CuGaSTe (R3m) | rev-vdW-DF2 | lowest zone-center optical phonon frequency (negative if imaginary): -50.18 cm^-1
intermetallic BaAu2Pb2 (P2_1/m, No. 11) | PET-OMat-S (machine-learned potential) | E_form: -0.47 eV/atom
MgCuS2 (P3m1) | DFT-PBEsol | theoretical electronic band gap: 0.00 eV
manganese cadmium gallium carbide Mn4CdGaC2 (P-6m2, No. 187), constrained to the Mn4ZnGaC2 lattice | BEEF-vdW | theoretical electronic band gap: 0.00 eV
MgHg3S3Te (P3m1, No. 156) | PET-OMat-S (machine-learned potential) (remark: without LO-TO splitting) | ω_max(Γ): 318 cm^-1
Sc8TeSe3 (I4mm, No. 107) | DFT-r2SCAN | average volume per atom: 23.2 Å³/atom
strontium carbide SrC2 (P-1, No. 2) | PET-OMAD-S (machine-learned potential) | average volume per atom: 18.9 Å³/atom [measured: SrC2 (I4/mmm): volume 19.09 Å³/atom (diffraction)]
Zn2PN3 (Cmc2_1, No. 36) | DFT-HSE06 | theoretical electronic band gap: 4.17 eV [measured: band gap 4.2 eV (powder, N K-edge X-ray emission and absorption spectroscopy)]
Cu2V2Se3S3 (Pm, No. 6), [001] axis strained uniaxially by +1.5% | r2SCAN+D3(BJ) | average lateral strain: -0.514 %
SnPdTe3Se (P3m1, No. 156), biaxially strained by +1.5% in the (0001) plane | OFR2 | theoretical electronic band gap: 0.00 eV
intermetallic FeIr3 (P6_3/mmc, No. 194), constrained to the WIr3 lattice | LDA (VWN) | average DOS within approximately ±0.2 eV of the Fermi level: 1.310 states/eV per atom | spin polarisation near the Fermi level: 48.42 % | maximum local spin moment: 2.512 μ_B
TlInCuCl2Br2 (I4mm, No. 107) | SG4 | average DOS within approximately ±0.4 eV of the Fermi level: 0.425 states/eV per atom